Calculated properties

NbZrF6 (space group Fm-3m, No. 225) by PW91 => N(E) within ~0.2 eV of EF 1.064 states/eV per atom
mitrofanovite Pt3Te4, under biaxial strain of -0.8% in the (0001) plane by PBE+D3(BJ) => N(E) within ~0.2 eV of EF 0.324 states/eV per atom, energy difference ΔE with respect to the unstrained lattice 1.485 meV atom⁻¹, average of the two in-plane principal stresses (tension taken as positive) -1.323 GPa
CeO (space group Fm-3m), -1.5% biaxial strain in the (111) plane, other dimensions held by PBE+SOC (remark: doubtful) => N(E) within ~0.2 eV of EF 1.460 states/eV per atom
TmNiSb (space group F-43m) by WC (remark: doubtful: the run may have ended in a false, metastable or unconverged electronic or spin state) => N(E) within ~0.2 eV of EF 4.946 states/eV per atom, mean Fermi velocity ⟨vF⟩ 0.463 10⁵ m/s, spin polarization ratio near the Fermi energy -91.53 %, largest on-site spin moment 1.524 Bohr magnetons
MoNbTi2C4 (space group P2/m, No. 10) by r2SCAN => N(E) within ~0.2 eV of EF 0.361 states/eV per atom
Fe4NbHf (space group F-43m, No. 216) by PBEsol => N(E) within ~0.2 eV of EF 1.170 states/eV per atom, spin polarization ratio near the Fermi energy -29.16 %, largest on-site spin moment 1.639 Bohr magnetons
bcc Fe (space group Im-3m, No. 229), relaxed from bcc by TPSS => N(E) within ~0.2 eV of EF 0.993 states/eV per atom, mean Fermi velocity ⟨vF⟩ 3.722 10⁵ m/s, spin polarization ratio near the Fermi energy 20.67 %, largest on-site spin moment 2.392 Bohr magnetons [measured: ordered moment 2.2 μB (for Fe, neutron scattering)]
SnNi4Lu (space group F-43m, No. 216) by LAK => N(E) within ~0.2 eV of EF 0.763 states/eV per atom
ordered KAl1.5Ga1.5 (space group R3m, No. 160) by PBE+D3 => N(E) within ~0.2 eV of EF 0.262 states/eV per atom
NbP (space group F-43m, No. 216) by RPBE => N(E) within ~0.2 eV of EF 1.025 states/eV per atom, mean Fermi velocity ⟨vF⟩ 3.068 10⁵ m/s
Ag2PtH2 (space group Immm, No. 71), -0.75% uniaxial strain parallel to [010] by PBEsol => N(E) within ~0.2 eV of EF 0.158 states/eV per atom, energy difference ΔE with respect to the unstrained lattice 0.065 meV atom⁻¹, tension-positive uniaxial stress -0.236 GPa
CdAuSb3 (space group I4mm, No. 107) by rVV10 (remark: doubtful) => N(E) within ~0.2 eV of EF 0.509 states/eV per atom
WNbTe4, 2D slab by r2SCAN (remark: doubtful: the average over energy may be far from the value at the Fermi level itself, and can even change the other way) => N(E) within ~0.2 eV of EF 0.584 states/eV per atom
Si3GeSn2 (space group Imm2, No. 44), ε = +1.6% along [001], all other strain components zero by r2SCAN (remark: doubtful: the average over energy may be far from the value at the Fermi level itself, and can even change the other way) => N(E) within ~0.2 eV of EF 0.038 states/eV per atom
orthorhombic NiGe (space group Pnma), +2% biaxial strain in the (010) plane by rev-vdW-DF2 => N(E) within ~0.2 eV of EF 0.351 states/eV per atom
Fe6Ga2C (space group P4/mmm), -3.6% biaxial strain in the (100) plane, other dimensions held by LDA => N(E) within ~0.2 eV of EF 0.978 states/eV per atom, spin polarization ratio near the Fermi energy -28.96 %, largest on-site spin moment 2.091 Bohr magnetons
NbMnAs2 (space group P-3m1, No. 164) by PW91 => N(E) within ~0.2 eV of EF 0.613 states/eV per atom, mean Fermi velocity ⟨vF⟩ 2.996 10⁵ m/s, spin polarization ratio near the Fermi energy -22.83 %, largest on-site spin moment 2.239 Bohr magnetons
NbBiCl (space group P3m1) by rev-vdW-DF2 => N(E) within ~0.2 eV of EF 0.578 states/eV per atom, mean Fermi velocity ⟨vF⟩ 4.203 10⁵ m/s
NbZr3N4 (space group Cmmm), +2.25% shear strain between [001] and [100] by RPBE => N(E) within ~0.2 eV of EF 0.395 states/eV per atom
NiPdFeMn (space group Pmmm, No. 47) by PBE => N(E) within ~0.2 eV of EF 1.037 states/eV per atom, spin polarization ratio near the Fermi energy -54.56 %, largest on-site spin moment 3.359 Bohr magnetons
GaInNAs (space group P3m1) by r2SCAN => N(E) within ~0.2 eV of EF 0.085 states/eV per atom
Co2MoB4 (space group Immm, No. 71) by vdW-DF-cx => N(E) within ~0.2 eV of EF 0.270 states/eV per atom
NaCl-type ScP, pressure: 16 GPa by PBEsol => N(E) within ~0.2 eV of EF 0.136 states/eV per atom
ordered Ge0.5Sn0.5TaC (space group P3m1, No. 156), under biaxial strain of -0.5% in the (0001) plane by LDA => N(E) within ~0.2 eV of EF 0.520 states/eV per atom, energy difference ΔE with respect to the unstrained lattice 0.649 meV atom⁻¹, average of the two in-plane principal stresses (tension taken as positive) -1.211 GPa
InIrP (space group F-43m, No. 216) by LDA => N(E) within ~0.2 eV of EF 0.502 states/eV per atom, mean Fermi velocity ⟨vF⟩ 5.835 10⁵ m/s
PtGe (space group F-43m, No. 216) by revTPSS => N(E) within ~0.2 eV of EF 0.420 states/eV per atom, mean Fermi velocity ⟨vF⟩ 9.611 10⁵ m/s, elastic tensor component C11 109.6 GPa, elastic tensor component C12 116.8 GPa, elastic tensor component C44 -10.02 GPa
ordered Ta0.5Nb0.5Mo0.5W0.5N2 (space group Pmm2, No. 25) by PBE => N(E) within ~0.2 eV of EF 0.404 states/eV per atom
Al2Pt2Co (space group Imm2, No. 44), using the CoNi2Al2 cell parameters by r2SCAN => N(E) within ~0.2 eV of EF 0.497 states/eV per atom
TiWSi2 (space group Pmm2, No. 25), +2% equibiaxial strain in (001), other strain components zero by PBE => N(E) within ~0.2 eV of EF 0.416 states/eV per atom, mean Fermi velocity ⟨vF⟩ 5.874 10⁵ m/s
ordered Hf0.5Zr0.5SeTe (space group P-3m1, No. 164), +3% equibiaxial strain in (0001), other strain components zero by rev-vdW-DF2 => N(E) within ~0.2 eV of EF 0.258 states/eV per atom, energy difference ΔE with respect to the unstrained lattice 15.99 meV atom⁻¹, average of the two in-plane principal stresses (tension taken as positive) 2.819 GPa
HfNbTi2Si4 (space group Pmmm, No. 47) by PBE (remark: doubtful: the average over energy may be far from the value at the Fermi level itself, and can even change the other way) => N(E) within ~0.2 eV of EF 0.584 states/eV per atom
In2B2PAs3 (space group R3m, No. 160) by revTPSS => N(E) within ~0.2 eV of EF 0.181 states/eV per atom